When the (100) surface of Fe7Si in I4/mmm (9.8 Å film) is calculated with DFT-PBEsol, the magnetic moment is 1.86 μB/atom.

When the (100) facet of Eu5Pd2 in C2/c (t_film = 8.2 Å) is calculated with DFT-r2SCAN, the magnetic moment is 5.23 μB/atom.

When a (11-20)-oriented slab of Pt7Ni2 (approximately 7 Å thick, {211} in cubic notation) is calculated with SCAN+rVV10, the magnetic moment is 0.45 μB/atom.

When the (001) surface of YFe4Sn6 in I-42m (14.1 Å film) is calculated with BEEF-vdW, the magnetic moment is 0.76 μB/atom.

When Pd2NiAu in P4/mmm is calculated with HSE12, the magnetic moment is 0.44 μB/atom.

When the (110) facet of Y2CoAg in P4/mmm (t_film = 9.5 Å) is calculated with DFT-r2SCAN, the magnetic moment is 0.10 μB/atom.

When the (11-20) facet of SrRuNiO6 in P312 (t_film = 10.0 Å) is calculated with DFT-HSE06, the magnetic moment is 0.22 μB/atom.

When the (001) facet of Ba2VO4 in I4/mmm (t_film = 19.9 Å) is calculated with DFT-HSE06, the magnetic moment is 0.14 μB/atom.

We ran mBEEF on YMnFeSi2 in I-4m2 and found that its magnetic moment is 0.56 μB/atom.

When the (11-20) facet of SrRuAlO6 in P312 (t_film = 10.0 Å) is calculated with DFT-HSE06, the magnetic moment is 0.11 μB/atom.

When Ru2Co3Ni in P3m1 is calculated with DFT-PBEsol, the magnetic moment is 0.84 μB/atom.

When the (100) facet of CeIr2Sn2 in P4/nmm (t_film = 8.8 Å) is calculated with TASK, the magnetic moment is 0.04 μB/atom.

We ran DFT-r2SCAN on a (110)-oriented slab of Cs2CrF6 (slab thickness of about 13 Å) and found that its magnetic moment is 0.22 μB/atom.

When the (010) facet of NaTmS2O8 in P2_1/m (t_film = 3.4 Å) is calculated with DFT-PBEsol, the magnetic moment is 0.17 μB/atom.

When the (100) facet of Sr2CuCrO3S in P4/nmm (t_film = 9.7 Å) is calculated with DFT-HSE06, the magnetic moment is 0.38 μB/atom.

We ran DFT-PBEsol on Rb2RuCl5Br in I4mm and found that its magnetic moment is 0.22 μB/atom.

When Co8NiPt2 in Cm is calculated with SOGGA, the magnetic moment is 1.38 μB/atom.

We ran DFT-r2SCAN on the (010) facet of Cu3Nb2O8 in P-1 (t_film = 9.6 Å) (remark: not the ground state) and found that its magnetic moment is 0.23 μB/atom.

When the (100) facet of NpCu2Ge2 in I4/mmm (t_film = 4.0 Å) is calculated with DFT-HSE06, the magnetic moment is 0.81 μB/atom.

When Mn5Fe2Ni3 in P4/mmm is calculated with DFT-HSE06 (remark: doubtful: the run may have ended in a false, metastable or unconverged electronic or spin state), the magnetic moment is 2.10 μB/atom.

We ran DFT-PBEsol on the (100) facet of MnCo5Zn2 in I4/mmm (t_film = 8.0 Å) and found that its magnetic moment is 1.23 μB/atom.

We ran DFT-PBEsol on MnSbTe in P2_1/c and found that its magnetic moment is 0.48 μB/atom.

When Ti2PtAl3 in P6_3/mmc is calculated with BLYP, the magnetic moment is 0.10 μB/atom.

We ran DFT-r2SCAN on the (010) facet of La3Mn2N5 in Immm (t_film = 3.7 Å) (remark: not the ground state) and found that its magnetic moment is 0.63 μB/atom.

We ran DFT-PBEsol on LuY2FeCo8 in R3m and found that its magnetic moment is 0.90 μB/atom.

We ran DFT-PBEsol on La3Cu2Sn2 in Immm and found that its magnetic moment is 0.08 μB/atom.

We ran BEEF-vdW on the (100) facet of MnFe3 in I4/mmm (t_film = 6.9 Å) (remark: doubtful) and found that its magnetic moment is 1.53 μB/atom.

We ran DFT-PBEsol on TmAgSe2 in P2_12_12_1 and found that its magnetic moment is 0.45 μB/atom.

When the (110) facet of Mn2AlSi in P4/mmm (t_film = 6.1 Å) is calculated with DFT-PBEsol, the magnetic moment is 1.03 μB/atom.

When cubic Laves phase EuPt2 is calculated with DFT-PBEsol, the magnetic moment is 2.27 μB/atom. As measured, EuPt2 (Fd-3m) has a net moment of 2.33 μB/atom (by magnetisation measurements, on a single crystal).

We ran HISS on RbSmC2O6 in C2/c and found that its magnetic moment is 0.50 μB/atom.

When a nanosheet of Hf2VS4Te2 in C2/m (2-layer) is calculated with HSE06+D3(BJ), the magnetic moment is 0.21 μB/atom.